Within DFT-HSE06, trigonal Sc3Zn2Al (P-3m1, trigonal) is found to have a volume of 19 Å³/atom.

Ta2NbCN2 (Pm) was studied in HISS, where its volume equals 11 Å³/atom.

Ca4GeTe5 (I4/mmm) was studied in DFT-r2SCAN, where its volume equals 31 Å³/atom.

Within r²SCAN-L, HgCdTe2 (Cm) is found to have a volume of 36 Å³/atom.

As measured, ZnS (10-layer polytype, P63mc) has a volume of 19.76 Å³/atom (diffraction). Within rev-vdW-DF2, ZnS (P6222) is found to have a volume of 18 Å³/atom.

monoclinic ordered Sn0.2Ge0.8Se0.4Te0.6 (Cm, monoclinic) was studied in PET-MAD-S 1.6 (machine-learned potential), where its volume equals 27 Å³/atom.

TiGeSi2O8 (Immm) (+1.6% biaxial strain in the (001) plane) was studied in optB88-vdW, where its volume equals 9 Å³/atom.

Within AM05, tetragonal ordered Ga0.2Al0.8P0.4As0.6 (I-4m2, tetragonal) is found to have a volume of 22 Å³/atom.

triclinic CdGaAlSTe2Se (P1, triclinic) was studied in TM, where its volume equals 28 Å³/atom.

Ta6SeS (Pm-3) was studied in DFT-HSE06, where its volume equals 17 Å³/atom.

In the lab, ZnTe (F-43m) shows a volume of 28.22 Å³/atom (diffraction). Within DFT-PBEsol, trigonal zinc telluride (ZnTe) (P3m1, trigonal) is found to have a volume of 28 Å³/atom.

trigonal GaGeSb (P-3m1, trigonal) was studied in optPBE-vdW, where its volume equals 29 Å³/atom.

tetragonal Hg6SeTe5 (P-4m2, tetragonal) was studied in PET-OMat-S (machine-learned potential), where its volume equals 36 Å³/atom.

Mg2NiAg (P4/mmm) was studied in DFT-r2SCAN, where its volume equals 16 Å³/atom.

Within GAM, MgCd2Te3 (P3m1) is found to have a volume of 38 Å³/atom.

Experiment gives BiPO4 (P21/m) a volume of 13.44 Å³/atom (diffraction). BiPO4 (Cmcm) was studied in MACE-MPA-0 (machine-learned potential), where its volume equals 14 Å³/atom.

cubic IrRu3 (Pm-3m, cubic) was studied in AM05, where its volume equals 13 Å³/atom.

tetragonal Ta4N3 (I4/mmm, tetragonal) was studied in DFT-r2SCAN, where its volume equals 12 Å³/atom.

rhombohedral FrIBrCl (R3m, rhombohedral) was studied in DFT-r2SCAN, where its volume equals 40 Å³/atom.

monoclinic Hf3Se4Te2 (C2/m, monoclinic) ((100) plane strained biaxially by -4.5%) was studied in optB88-vdW, where its volume equals 27 Å³/atom.

Within rev-vdW-DF2, LaAt3 (Cmcm) is found to have a volume of 43 Å³/atom.

Within DFT-r2SCAN, rhombohedral ordered In0.25Al0.75P0.5Sb0.5 (R3m, rhombohedral) is found to have a volume of 26 Å³/atom.

Within PET-MAD-S 1.6 (machine-learned potential), BaSr3Co2Pd2N2 (Fmmm) (+1% biaxial strain in the (010) plane) is found to have a volume of 21 Å³/atom.

rhombohedral ordered Sr0.5Ca0.5F (R-3m, rhombohedral) was studied in optB86b-vdW, where its volume equals 23 Å³/atom.

Mg2SeTe (P4/mmm) was studied in DFT-PBEsol, where its volume equals 23 Å³/atom.

orthorhombic calcium indium oxide (CaIn2O4) (Cmcm, orthorhombic) was studied in r²SCAN+D4, where its volume equals 13 Å³/atom.

Al3Si2N3O4 (I-4m2) was studied in DFT-HSE06, where its volume equals 9 Å³/atom.

Within SevenNet-l3i5 (machine-learned potential), monoclinic AlScGe2O7 (C2, monoclinic) is found to have a volume of 12 Å³/atom.

Within EAM (force field), tetragonal Ti3MoWAl (I4/mmm, tetragonal) (remark: doubtful: it relaxed to a cell whose proportions differ from the given one's by over 8%) is found to have a volume of 17 Å³/atom.

Experimentally, LaGaO3 (R-3c) at ambient pressure has a volume of 11.91 Å³/atom (diffraction). Within DFT-PBEsol, rhombohedral LaGaO3 (R-3c) (at 10 GPa) is found to have a volume of 11 Å³/atom.

Within r²SCAN+SOC, tetragonal CdAgCu (I4mm, tetragonal) is found to have a volume of 16 Å³/atom.

In experiments on CaAlTaO5 (P21/c), the volume is 12.47 Å³/atom (170 K, diffraction). monoclinic CaAlTaO5 (C2/c, monoclinic) was studied in MACE-MPA-0 (machine-learned potential), where its volume equals 13 Å³/atom.